Q: What does SG4 give for Al1 Ca1 Si1 (space group Imma, No. 74)?
A: The computed energy gap is 0.00 eV.
In the lab, Al1 Ca1 Si1 (phase not stated) shows a band gap of 0 eV (a metal, no gap).

Task: estimate the hybrid DFT (HSE06) result for hcp In.
Answer: density of states within about 0.2 eV of the Fermi energy 0.412 states/eV per atom

Task: estimate the PBEsol+D3 result for zinc-blende HgSe (space group F-43m, No. 216) (ε_biax = -2% in the (110) plane).
Answer: volume 27.5 Å3/atom
Measurements on unstrained HgSe (F-43m) find a volume of 27.98 Å³/atom (diffraction).

Task: estimate the hybrid DFT (HSE06) result for ZrAg2In (space group P4mm).
Answer: density of states within about 0.2 eV of the Fermi energy 0.444 states/eV per atom and average v_F 5.817 10⁵ m/s

Q: What does hybrid DFT (HSE06) give for Bi1 Ca2 O6 Sc1 (space group R-3, No. 148) (remark: without LO-TO splitting)?
A: The ω_max(Γ) is 714 cm^-1.

Task: estimate the DFT (r2SCAN) result for KPtO6I (space group P312) (+0.75% biaxial strain in the (11-20) plane).
Answer: computed lowest direct bandgap 2.620 eV

Q: What does DFT (r2SCAN) give for C3 In2 N6 (space group C2/m, No. 12)?
A: The volume is 11.6 Å3/atom.

Q: What does GAM give for Ir1 Na1 S2 (space group P-3m1, No. 164)?
A: The static relative permittivity is 12.1.

Task: estimate the rSCAN result for Hf2 In1 Pd1 (space group P4/mmm, No. 123).
Answer: density of states within about 0.2 eV of the Fermi energy 0.724 states/eV per atom and average v_F 4.028 10⁵ m/s

Task: estimate the optB88-vdW result for Mn1 Sn1 Zn1 (space group P4/nmm, No. 129) (remark: not the ground state).
Answer: density of states within about 0.2 eV of the Fermi energy 0.767 states/eV per atom, spin polarization P close to the Fermi level -28.10 % and largest atomic spin magnetic moment 2.941 μB

Task: estimate the EAM (force field) result for Ta1 Ti1 W1 (space group Imma, No. 74).
Answer: incompressibility 185 GPa

Q: What does B3PW91 give for B1 Cu2 Ga1 Te4 (space group I-4, No. 82) (uniaxial strain ∥ [100]: -1%)?
A: The computed energy gap is 1.93 eV.

Task: estimate the DFT (r2SCAN) result for AuBiW2O8 (space group P-1).
Answer: wavenumber of the lowest-lying optical phonon at the Brillouin zone centre (negative if imaginary) -34.48 cm^-1, relative permittivity ε_r (electronic contribution, averaged over directions) 5.705 and direction-averaged n(0) 2.389

Task: estimate the vdW-DF3-opt1 result for F6 In2 Mg1 Zn1 (space group Fm-3m, No. 225) (remark: without LO-TO splitting).
Answer: ω_max(Γ) 469 cm^-1

Q: What does DFT (r2SCAN) give for WPt2Ni (space group I4/mmm) (on the lattice of WRu2Ni)?
A: The wavenumber of the lowest-lying optical phonon at the Brillouin zone centre (negative if imaginary) is 136.6 cm^-1.

Task: estimate the vdW-DF-cx result for Mo1 Rh1 (space group Cmmm, No. 65) (constrained to the VRh lattice).
Answer: density of states within about 0.2 eV of the Fermi energy 0.887 states/eV per atom and average v_F 3.509 10⁵ m/s

Task: estimate the PBEsol0 result for Mg3 N1 Sb1 (space group Pm-3m, No. 221) (at a pressure of 4 GPa).
Answer: volume 15.4 Å3/atom

Q: What does DFT (r2SCAN) give for Ag2 Co1 O2 S2 Sr2 (space group I4/mmm, No. 139) (remark: without LO-TO splitting)?
A: The ω_max(Γ) is 493 cm^-1.

Q: What does hybrid DFT (HSE06) give for Mg1 Mn3 S1 Te3 (space group C2, No. 5)?
A: The computed energy gap is 2.06 eV.

Q: What does hybrid DFT (HSE06) give for Ag3 Cu2 La1 (space group P6/mmm, No. 191)?
A: The ΔE_f is -0.12 eV atom⁻¹.

Q: What does PET-OMat-S (machine-learned potential) give for C1 N2 Zn1 (space group R-3m, No. 166)?
A: The incompressibility is 100 GPa.

Task: estimate the CAM-B3LYP result for Ca2 La1 O6 Ta1 (space group R-3, No. 148).
Answer: wavenumber of the lowest-lying optical phonon at the Brillouin zone centre (negative if imaginary) 127.7 cm^-1

Task: estimate the DFT (PBEsol) result for Hf1 N4 V1 Zr2 (space group P-6m2, No. 187).
Answer: room-temperature resistivity 62.8 micro-ohm cm

Q: What does DFT (PBEsol) give for Li2BiAsO6 (space group C2)?
A: The conduction-band effective mass is 0.48 m0.